CsNO3 (P31): calculated and measured properties

Density: calculated: r2SCAN+rVV10 3.85 g/cm³; r2SCAN 3.69 g/cm³ | expt.: 3.66 g/cm³ (298 K)
Formation energy: calculated: revPBE+D3 -1.022 eV/atom; LDA -1.361 eV/atom; BEEF-vdW -1.018 eV/atom; HSE06 -0.99 eV/atom; BLYP -0.927 eV/atom; HSEsol -1.069 eV/atom; LAK -1.098 eV/atom; optB86b-vdW -1.155 eV/atom; PBE0 -0.986 eV/atom; PET-MAD (a learned potential that was trained on r2SCAN), at its own relaxed structure and not DFT's -1.081 eV/atom; PBEsol -1.125 eV/atom; PBE -1.013 eV/atom; rev-vdW-DF2 -1.122 eV/atom; r2SCAN -1.072 eV/atom | expt.: -506 kJ/mol, or -1.049 eV/atom (formation enthalpy, 298 K)
Volume: calculated: PBE+D3 18.15 Å³/atom; MS2 17.93 Å³/atom; r2SCAN0 17.4 Å³/atom; PBE 19.13 Å³/atom; r2SCAN 17.56 Å³/atom; SCAN 17.27 Å³/atom; r2SCAN+D4 17.28 Å³/atom; optB86b-vdW 17.26 Å³/atom; BLYP 20.22 Å³/atom; rev-vdW-DF2 17.37 Å³/atom; PBE0 18.47 Å³/atom; LDA 15.61 Å³/atom; vdW-DF-cx 17.54 Å³/atom; PBEsol 17.31 Å³/atom | expt.: 18.00 Å³/atom (diffraction); 17.70 Å³/atom (diffraction)
Lattice constant c: calculated: vdW-DF-cx 7.698 Å; PBEsol 7.667 Å; PBE 7.917 Å; revPBE+D3 7.939 Å; BLYP 8.066 Å; rVV10 7.649 Å; B3LYP 7.948 Å; rev-vdW-DF2 7.685 Å; optB86b-vdW 7.66 Å; PBE0 7.833 Å; HSE06 7.841 Å; r2SCAN 7.709 Å; LDA 7.413 Å; r2SCAN+D3 7.656 Å | expt.: 7.8 Å (diffraction); 7.74 Å (diffraction)
Lattice constant a: calculated: LAK 10.79 Å; PBE 11.21 Å; MS2 10.96 Å; revPBE+D3 11.23 Å; RPBE 11.88 Å; PBEsol 10.83 Å; PBE0 11.07 Å; r2SCANh 10.87 Å; HSE06 11.07 Å; r2SCAN 10.89 Å; HSE06+D3 10.85 Å; vdW-DF3-opt2 10.77 Å; LDA 10.46 Å; rev-vdW-DF2 10.84 Å | expt.: 10.95 Å (diffraction); 10.902 Å (diffraction)
Bulk modulus: calculated: r2SCAN+rVV10 25 GPa; r2SCAN 20.7 GPa | expt.: 19.2 GPa